Computed values

* AlCdAgTe3 in C222_1, temperature: 300: Boltzmann equation in r2SCAN average lattice thermal conductivity at 300 K (r2SCAN) 1.8 W m-1 K-1, minimum principal component of κph(300 K) from the BTE at the r²SCAN level 1.55 W m-1 K-1, max-to-min anisotropy ratio of the phonon thermal conductivity at 300 K from r²SCAN BTE calculations 1.36, average phonon linewidth-to-frequency ratio at 300 K from the Boltzmann transport equation with r2SCAN 2.70 %, r2SCAN BTE coherent share of κ_lat at 300 K 5.27 %
* Y2CTe in R-3m, temperature: 300: Boltzmann equation in r2SCAN (remark: without scattering by electrons; metallic, and in good metals electrons carry most of the heat; the lattice part leaves out scattering by electrons, so may be too high) average lattice thermal conductivity at 300 K (r2SCAN) 6.05 W m-1 K-1, minimum principal component of κph(300 K) from the BTE at the r²SCAN level 5.39 W m-1 K-1, max-to-min anisotropy ratio of the phonon thermal conductivity at 300 K from r²SCAN BTE calculations 1.37
* Y2O2Te in C2/c, temperature: 300: Boltzmann equation in r2SCAN average lattice thermal conductivity at 300 K (r2SCAN) 5.2 W m-1 K-1, minimum principal component of κph(300 K) from the BTE at the r²SCAN level 2.48 W m-1 K-1, max-to-min anisotropy ratio of the phonon thermal conductivity at 300 K from r²SCAN BTE calculations 2.76, average phonon linewidth-to-frequency ratio at 300 K from the Boltzmann transport equation with r2SCAN 1.74 %, r2SCAN BTE coherent share of κ_lat at 300 K 4.43 %
* thortveitite (Sc2Si2O7) in C2/m, temperature: 300: Boltzmann equation in r2SCAN average lattice thermal conductivity at 300 K (r2SCAN) 9.68 W m-1 K-1, minimum principal component of κph(300 K) from the BTE at the r²SCAN level 8.76 W m-1 K-1, max-to-min anisotropy ratio of the phonon thermal conductivity at 300 K from r²SCAN BTE calculations 1.19, average phonon linewidth-to-frequency ratio at 300 K from the Boltzmann transport equation with r2SCAN 1.82 %, r2SCAN BTE coherent share of κ_lat at 300 K 4.33 %; vs experimental value: thermal conductivity 9.3 W/(m K) (polycrystal, 295 K, steady-state thermoreflectance)
* K2LiGaF6 in Fm-3m, temperature: 300: Boltzmann equation in r2SCAN average lattice thermal conductivity at 300 K (r2SCAN) 2.35 W m-1 K-1, minimum principal component of κph(300 K) from the BTE at the r²SCAN level 2.35 W m-1 K-1, max-to-min anisotropy ratio of the phonon thermal conductivity at 300 K from r²SCAN BTE calculations 1.00, average phonon linewidth-to-frequency ratio at 300 K from the Boltzmann transport equation with r2SCAN 5.14 %, r2SCAN BTE coherent share of κ_lat at 300 K 17.13 %
* Ga4BaO7 in C2/c, temperature: 300: Boltzmann equation in r2SCAN average lattice thermal conductivity at 300 K (r2SCAN) 4.68 W m-1 K-1, minimum principal component of κph(300 K) from the BTE at the r²SCAN level 3.87 W m-1 K-1, max-to-min anisotropy ratio of the phonon thermal conductivity at 300 K from r²SCAN BTE calculations 1.62, average phonon linewidth-to-frequency ratio at 300 K from the Boltzmann transport equation with r2SCAN 1.90 %, r2SCAN BTE coherent share of κ_lat at 300 K 8.23 %
* In2Se2S in P6_1, temperature: 300: Boltzmann equation in r2SCAN average lattice thermal conductivity at 300 K (r2SCAN) 1.6 W m-1 K-1, minimum principal component of κph(300 K) from the BTE at the r²SCAN level 1.56 W m-1 K-1, max-to-min anisotropy ratio of the phonon thermal conductivity at 300 K from r²SCAN BTE calculations 1.06, average phonon linewidth-to-frequency ratio at 300 K from the Boltzmann transport equation with r2SCAN 2.39 %, r2SCAN BTE coherent share of κ_lat at 300 K 8.97 %
* Mg2Ge3O8 in P4_332, temperature: 300: Boltzmann equation in r2SCAN average lattice thermal conductivity at 300 K (r2SCAN) 12.23 W m-1 K-1, minimum principal component of κph(300 K) from the BTE at the r²SCAN level 12.23 W m-1 K-1, max-to-min anisotropy ratio of the phonon thermal conductivity at 300 K from r²SCAN BTE calculations 1.00, average phonon linewidth-to-frequency ratio at 300 K from the Boltzmann transport equation with r2SCAN 1.34 %, r2SCAN BTE coherent share of κ_lat at 300 K 5.31 %
* GaP, temperature: 300: Boltzmann equation in r2SCAN average lattice thermal conductivity at 300 K (r2SCAN) 102.2 W m-1 K-1, minimum principal component of κph(300 K) from the BTE at the r²SCAN level 102.16 W m-1 K-1, max-to-min anisotropy ratio of the phonon thermal conductivity at 300 K from r²SCAN BTE calculations 1.00, average phonon linewidth-to-frequency ratio at 300 K from the Boltzmann transport equation with r2SCAN 0.59 %, r2SCAN BTE coherent share of κ_lat at 300 K 0.40 %; vs experimental value: thermal conductivity 100 W/(m K) (300 K)
* InMg2CuS4 in Pmn2_1, temperature: 300: Boltzmann equation in r2SCAN average lattice thermal conductivity at 300 K (r2SCAN) 6.2 W m-1 K-1, minimum principal component of κph(300 K) from the BTE at the r²SCAN level 5.52 W m-1 K-1, max-to-min anisotropy ratio of the phonon thermal conductivity at 300 K from r²SCAN BTE calculations 1.23, average phonon linewidth-to-frequency ratio at 300 K from the Boltzmann transport equation with r2SCAN 2.23 %, r2SCAN BTE coherent share of κ_lat at 300 K 2.91 %
* AlSiCN in Pmn2_1, temperature: 300: Boltzmann equation in r2SCAN average lattice thermal conductivity at 300 K (r2SCAN) 255.32 W m-1 K-1, minimum principal component of κph(300 K) from the BTE at the r²SCAN level 234.25 W m-1 K-1, max-to-min anisotropy ratio of the phonon thermal conductivity at 300 K from r²SCAN BTE calculations 1.26, average phonon linewidth-to-frequency ratio at 300 K from the Boltzmann transport equation with r2SCAN 0.18 %, r2SCAN BTE coherent share of κ_lat at 300 K 0.04 %
* Be2ZnTe3 in Imm2, temperature: 300: Boltzmann equation in r2SCAN average lattice thermal conductivity at 300 K (r2SCAN) 20.7 W m-1 K-1, minimum principal component of κph(300 K) from the BTE at the r²SCAN level 18.23 W m-1 K-1, max-to-min anisotropy ratio of the phonon thermal conductivity at 300 K from r²SCAN BTE calculations 1.33, average phonon linewidth-to-frequency ratio at 300 K from the Boltzmann transport equation with r2SCAN 0.56 %, r2SCAN BTE coherent share of κ_lat at 300 K 0.34 %
* SnZnN2 in P3m1, temperature: 300: Boltzmann equation in r2SCAN average lattice thermal conductivity at 300 K (r2SCAN) 7.63 W m-1 K-1, minimum principal component of κph(300 K) from the BTE at the r²SCAN level 7.35 W m-1 K-1, max-to-min anisotropy ratio of the phonon thermal conductivity at 300 K from r²SCAN BTE calculations 1.11, average phonon linewidth-to-frequency ratio at 300 K from the Boltzmann transport equation with r2SCAN 5.00 %, r2SCAN BTE coherent share of κ_lat at 300 K 4.00 %
* MnCu4Se4 in P-43m, temperature: 300: Boltzmann equation in r2SCAN (remark: without scattering by electrons or spins; metallic, and in good metals electrons carry most of the heat; the lattice part leaves out scattering by electrons, so may be too high) average lattice thermal conductivity at 300 K (r2SCAN) 3.9 W m-1 K-1, minimum principal component of κph(300 K) from the BTE at the r²SCAN level 3.90 W m-1 K-1, max-to-min anisotropy ratio of the phonon thermal conductivity at 300 K from r²SCAN BTE calculations 1.00
* Ba4Ta2O9 in P321, temperature: 300: Boltzmann equation in r2SCAN average lattice thermal conductivity at 300 K (r2SCAN) 1.4 W m-1 K-1, minimum principal component of κph(300 K) from the BTE at the r²SCAN level 1.36 W m-1 K-1, max-to-min anisotropy ratio of the phonon thermal conductivity at 300 K from r²SCAN BTE calculations 1.10, average phonon linewidth-to-frequency ratio at 300 K from the Boltzmann transport equation with r2SCAN 3.96 %, r2SCAN BTE coherent share of κ_lat at 300 K 30.27 %
* TaZnO3 in P-31m, temperature: 300: Boltzmann equation in r2SCAN average lattice thermal conductivity at 300 K (r2SCAN) 1.8 W m-1 K-1, minimum principal component of κph(300 K) from the BTE at the r²SCAN level 0.89 W m-1 K-1, max-to-min anisotropy ratio of the phonon thermal conductivity at 300 K from r²SCAN BTE calculations 2.47, average phonon linewidth-to-frequency ratio at 300 K from the Boltzmann transport equation with r2SCAN 7.70 %, r2SCAN BTE coherent share of κ_lat at 300 K 22.00 %